{"formula": "AgLi₂F₃", "sg": "Immm, no. 71", "case": "4.5 GPa", "xc": "DFT-PBEsol", "atomic volume [Å^3/atom]": 10.2}
{"formula": "ordered Sn₀.₂Si₀.₈C", "sg": "R3m, no. 160", "xc": "PET-MAD-S 1.6 (machine-learned potential)", "atomic volume [Å^3/atom]": 11.5}
{"formula": "Zr₅C₂As₃", "sg": "R3̄m, no. 166", "xc": "DFT (LDA)", "atomic volume [Å^3/atom]": 16.3}
{"formula": "MnCo₃", "sg": "Pm3̄m, no. 221", "xc": "PET-OMat-S (machine-learned potential)", "atomic volume [Å^3/atom]": 10.3}
{"formula": "LuYAl₂O₆", "sg": "Fm3̄m, no. 225", "case": "8 GPa", "xc": "rev-vdW-DF2", "atomic volume [Å^3/atom]": 9.6}
{"formula": "BaMgCd₂O₄", "sg": "P4/mmm, no. 123", "xc": "MACE-MPA-0 (machine-learned potential)", "atomic volume [Å^3/atom]": 15.6}
{"formula": "antifluorite magnesium stannide", "sg": "Fm3̄m, no. 225", "experiment": "volume = 25.73 Å³/atom (diffraction)", "xc": "AM05", "atomic volume [Å^3/atom]": 25.9}
{"formula": "ordered Ga₀.₅Al₀.₅Sb₀.₂₅As₀.₇₅", "sg": "Fmm2, no. 42", "case": "3 GPa", "xc": "PET-MAD-S 1.6 (machine-learned potential)", "atomic volume [Å^3/atom]": 23.3}
{"formula": "TaNbCN", "sg": "P4/mmm, no. 123", "xc": "DFT-PBE", "atomic volume [Å^3/atom]": 11.0}
{"formula": "ordered SnS₀.₅Te₀.₅", "sg": "P4/mmm, no. 123", "xc": "optB88-vdW", "atomic volume [Å^3/atom]": 30.6}
{"formula": "4H-silicon carbide", "experiment": "SiC (R3m): volume = 10.33 Å³/atom (diffraction)", "xc": "vdW-DF-C09", "atomic volume [Å^3/atom]": 10.6}
{"formula": "ordered Rb₀.₆Na₀.₄Br", "sg": "I4/mmm, no. 139", "xc": "RPBE", "atomic volume [Å^3/atom]": 40.8}
{"formula": "α-silicon nitride", "case": "-1% biaxial strain parallel to (0001)", "experiment": "unstrained Si3N4 (P31c): volume = 10.49 Å³/atom (diffraction)", "xc": "DFT-PBE", "atomic volume [Å^3/atom]": 10.5}
{"formula": "In8Te2Se3S3", "sg": "P3m1", "xc": "PET-MAD-S 1.6+D3(BJ) (machine-learned potential)", "atomic volume [Å^3/atom]": 29.6}
{"formula": "ordered In₀.₂₅Al₀.₇₅N", "sg": "Cm, no. 8", "xc": "MACE-MPA-0 (machine-learned potential)", "atomic volume [Å^3/atom]": 11.9}
{"formula": "HfTiC", "sg": "R3m, no. 160", "case": "+1% biaxial strain parallel to (0001)", "xc": "MACE-MPA-0 (machine-learned potential)", "atomic volume [Å^3/atom]": 14.9}